Formula, Space group, Case, Method, Remark, Result, experiment
ordered Mg0.75Zn0.25O, P4/mmm, -, PBE+D3(BJ), -, calculated VBM–CBM gap 2.47 eV, -
NiSi4Ti, Amm2, -, DFT (r2SCAN), -, formation energy per atom -0.14 eV atom⁻¹, -
ordered AlAs0.5Sb0.5, R3m, -, DFT (LDA), -, orientationally averaged effective hole mass (harmonic average) 0.200 m_0, -
Ruddlesden–Popper O7Sr3Ti2, -, "uniaxial strain ∥ [110]: -2.4%, transverse dimensions constant", LAK, -, calculated lowest direct band-gap energy E_dir 2.814 eV, -
indium arsenide, P4/mmm, keeping the InSb lattice, vdW-DF-C09, -, D(E) averaged from about 0.2 eV below to about 0.2 eV above EF 0.557 states/eV per atom, -
gold, -, -, DFT-PBEsol, doubtful, single-crystal elastic constant C11 194.5 GPa; ν (Hill average) 0.434; longitudinal wave velocity of the polycrystalline aggregate 3.294 km/s, "C11 196 GPa (single crystal), Poisson's ratio 0.42 (hard drawn), longitudinal speed of sound 3240 m/s (293 K, hard-drawn)"
orthorhombic perovskite strontium zirconate, Pnma, +0.75% axial strain in the [010] direction, DFT-PBEsol, -, average volume per atom 13.7 Å^3/atom, unstrained SrZrO3 (Pnma): volume 13.79 Å³/atom (diffraction)
Ca5OSe4, I4/mmm, -, SevenNet-l3i5 (machine-learned potential), -, G_VRH 28.91 GPa; isotropic Young's modulus in the Voigt–Reuss–Hill (VRH) scheme 72.33 GPa; single-crystal elastic constant C11 85.58 GPa; single-crystal elastic constant C12 36.39 GPa; single-crystal elastic constant C13 23.74 GPa; single-crystal elastic constant C33 97.07 GPa, -
MoVSe4, P-6m2, -, rev-vdW-DF2, -, largest on-site spin moment 0.787 μB, -
CdPbS2, P3m1, -, DFT (LDA), -, calculated VBM–CBM gap 0.92 eV, -
BaIn2Te4, -, sheet, DFT-PBEsol, -, electron effective mass m* 0.31 m_0, -
Co3Pd, Imm2, ferromagnetic order, DFT-PBE, -, average volume per atom 12.1 Å^3/atom, -